First-principles data

orthorhombic Li6CdTl5 (Immm, orthorhombic) / DFT-r2SCAN / V/N 20.0 A^3/atom
tetragonal AcSbOS2 (P4/nmm, tetragonal) / r2SCAN+rVV10 / V/N 23.0 A^3/atom
triclinic C24H40CoN2Si2 (P-1, triclinic) / r2SCAN+rVV10 / V/N 8.9 A^3/atom
Ru2PdPt8 (C2/m) / DFT-r2SCAN / V/N 14.9 A^3/atom
triclinic In2CrF5 (P-1, triclinic) / r2SCAN+U / V/N 16.5 A^3/atom
Sc4In5 (I4/mmm) / DFT-r2SCAN / V/N 23.0 A^3/atom
orthorhombic Mg5ZrPd6 (Immm, orthorhombic) / DFT-r2SCAN / V/N 16.3 A^3/atom
hexagonal IrZn15 (P-6m2, hexagonal) / DFT-r2SCAN / V/N 13.9 A^3/atom
tetragonal Mn2FeNi (I-4m2, tetragonal) / DFT-r2SCAN / V/N 12.2 A^3/atom
orthorhombic NaSrBr2Cl (Cmcm, orthorhombic) / r2SCAN+rVV10 / V/N 27.6 A^3/atom
hexagonal VNi6Pt (P-6m2, hexagonal) / DFT-r2SCAN / V/N 11.3 A^3/atom
cubic Rb2NaMgF6 (Fm-3m, cubic) / DFT-r2SCAN / V/N 15.1 A^3/atom
tetragonal HfZn8 (I4/mmm, tetragonal) / DFT-r2SCAN / V/N 15.0 A^3/atom
monoclinic CaGa3Ge (Cm, monoclinic) / DFT-r2SCAN / V/N 20.7 A^3/atom
Y2PdCu (P21/m) / DFT-r2SCAN / V/N 22.0 A^3/atom
monoclinic Y4CuTeSe2 (P2/m, monoclinic) / r2SCAN+rVV10 / V/N 25.0 A^3/atom
Zr2CuGa3 (Cm) / DFT-r2SCAN / V/N 16.8 A^3/atom
BaSb2Se4 (P21/c) / r2SCAN+rVV10 / V/N 29.6 A^3/atom [experiment: volume = 29.31 Å³/atom (diffraction)]
tetragonal Y4PdAl3 (P4/mmm, tetragonal) / DFT-r2SCAN / V/N 22.9 A^3/atom
triclinic C10H12FeN6O2PdS4 (P-1, triclinic) / r2SCAN+rVV10 / V/N 12.2 A^3/atom
monoclinic VSBr (P2_1/m, monoclinic) / r2SCAN+rVV10 / V/N 21.7 A^3/atom
monoclinic NaMnInCl4 (P2_1/m, monoclinic) / r2SCAN+U+rVV10 / V/N 26.8 A^3/atom
YCoSiN (P4/nmm) / DFT-r2SCAN / V/N 13.5 A^3/atom
orthorhombic Na2CdTiF8 (Cmmm, orthorhombic) / DFT-r2SCAN / V/N 14.0 A^3/atom